First-principles data

[HSE06] Al10Sn2O19 (No. 36): atomic volume = 12 Å³ per atom
[r2SCAN] Tl2Zr3Se6 (No. 12): atomic volume = 27 Å³ per atom
[r2SCAN] Zr4PTe5 (C2/m): atomic volume = 27 Å³ per atom
[PBEsol] L12 Pd3Sn: atomic volume = 16 Å³ per atom; vs measured: volume = 15.71 Å³/atom (diffraction)